Calculated properties

orthorhombic AlBGeO$_{5}$ (space group Pnnm) by DFT (r2SCAN) → bulk modulus 199 GPa
orthorhombic iron diantimonide (space group Pnnm) by DFT (PBEsol) → bulk modulus 120 GPa; vs expt.: bulk modulus 84 GPa (orthorhombic marcasite-type, high-pressure compression experiment)
SrOs2O6 (space group P-31m) by DFT (r2SCAN) → bulk modulus 105 GPa
Be3AgCu5Co (space group No. 99) by DFT (r2SCAN) → bulk modulus 157 GPa
Y2ScCu15 (space group P6/mmm) by DFT (r2SCAN) → bulk modulus 127 GPa
monoclinic AsSc$_{5}$Te$_{5}$ (space group C2/m) by r²SCAN+rVV10 → bulk modulus 61 GPa
monoclinic Fe$_{3}$Rh$_{2}$Se$_{12}$Te (space group P2/m) by DFT (r2SCAN) → bulk modulus 80 GPa
WRe2C (space group P3m1) by DFT (r2SCAN) → bulk modulus 382 GPa
cubic GaNY$_{3}$ (space group Pm$\bar{3}$m) by DFT (r2SCAN) → bulk modulus 95 GPa
Nb2ON2F (space group Cmmm) by DFT (r2SCAN) → bulk modulus 254 GPa
monoclinic Mg$_{10}$N (space group C2/m) by DFT (r2SCAN) → bulk modulus 44 GPa
tetragonal N$_{4}$YZr$_{4}$ (space group I4/m) by r²SCAN+rVV10 → bulk modulus 203 GPa
tetragonal Cs$_{2}$I$_{5}$NaTeZr (space group I4) by r²SCAN+rVV10 → bulk modulus 17 GPa
tetragonal BO$_{4}$Sb (space group I4$_{1}$/amd) by DFT (r2SCAN) → bulk modulus 242 GPa
orthorhombic AuO$_{8}$Ta$_{3}$ (space group Ibam) by DFT (r2SCAN) → bulk modulus 244 GPa
monoclinic CdCs$_{2}$CuInS$_{4}$ (space group Cc) by DFT (r2SCAN) → bulk modulus 28 GPa
trigonal C$_{2}$LiMgO$_{3}$TaTi$_{2}$ (space group P3m1) by DFT (r2SCAN) → bulk modulus 177 GPa
HfTeS (space group C2/m) by DFT (PBEsol) → bulk modulus 24 GPa
monoclinic Ir$_{2}$Ni$_{2}$Rh (space group Cm) by r²SCAN+rVV10 → bulk modulus 310 GPa
orthorhombic AuKRbSb (space group Pmmn) by r²SCAN+rVV10 → bulk modulus 20 GPa
Li2NiSnO4 (space group P4122) by r²SCAN+U → bulk modulus 121 GPa
Nd2Dy2Bi2O8BrCl (space group P4mm) by DFT (r2SCAN) → bulk modulus 57 GPa
trigonal Bi$_{2}$CaO$_{6}$ (space group P$\bar{3}$1m) by r²SCAN+rVV10 → bulk modulus 95 GPa
orthorhombic CNY$_{4}$ (space group Imma) by DFT (r2SCAN) → bulk modulus 79 GPa
cubic Ga$_{3}$INa$_{4}$O$_{12}$Ti$_{3}$ (space group P$\bar{4}$3n) by DFT (r2SCAN) → bulk modulus 45 GPa
trigonal As$_{2}$Na$_{2}$Th (space group P$\bar{3}$m1) by r²SCAN+rVV10 → bulk modulus 49 GPa
tetragonal Be$_{3}$Co$_{4}$Ti (space group P4/mmm) by DFT (r2SCAN) → bulk modulus 209 GPa
cubic O$_{12}$Tl$_{5}$V$_{3}$ (space group Ia$\bar{3}$d) by r²SCAN+U → bulk modulus 79 GPa
Sn13O24 (space group P42/m) by DFT (r2SCAN) → bulk modulus 152 GPa
rhombohedral Ca$_{5}$MgN$_{8}$O$_{2}$Zn$_{8}$ (space group R$\bar{3}$m) by DFT (r2SCAN) → bulk modulus 134 GPa
rhombohedral C$_{5}$Ti$_{4}$V (space group R$\bar{3}$m) by DFT (r2SCAN) → bulk modulus 275 GPa
orthorhombic B$_{2}$IrW$_{2}$ (space group Immm) by r²SCAN+rVV10 → bulk modulus 362 GPa